Computed values

WNi [P4/mmm, no. 123], +1.6% (001) biaxial strain
functional: CHGNet 0.3.0 (machine-learned potential)
remark: without LO-TO splitting
top optical phonon: 217 cm⁻¹

LaAuSi [I41md]
functional: SevenNet-0 (machine-learned potential)
remark: without LO-TO splitting
top optical phonon: 284 cm⁻¹

ordered Cd$_{0.5}$Hg$_{0.5}$Se [P-4m2, no. 115]
functional: PET-OMat-S (machine-learned potential)
remark: without LO-TO splitting
top optical phonon: 165 cm⁻¹

Cd$_{2}$HgS$_{2}$Se [Imm2, no. 44]
functional: PET-OMat-S (machine-learned potential)
remark: without LO-TO splitting
top optical phonon: 262 cm⁻¹

Nb$_{3}$VC$_{4}$ [Pm-3m, no. 221]
functional: SevenNet-0 (machine-learned potential)
remark: without LO-TO splitting
top optical phonon: 484 cm⁻¹

BaSnTi2O6 [Imm2]
functional: SevenNet-l3i5+D3(BJ) (machine-learned potential)
remark: without LO-TO splitting
top optical phonon: 763 cm⁻¹

Ba$_{2}$BiTaO$_{6}$ [I4/m, no. 87], under uniaxial strain of -1.2% in the [001] direction
functional: PET-OMAD-S (machine-learned potential)
remark: without LO-TO splitting
top optical phonon: 769 cm⁻¹

4H-ZnS, -2.25% biaxial strain parallel to (0001), zero out-of-plane strain
functional: Stillinger-Weber (force field)
remark: without LO-TO splitting
top optical phonon: 496 cm⁻¹
experiment: unstrained ZnS (F-43m): highest zone-centre phonon 278 cm⁻¹ (at 16 K, by Raman scattering)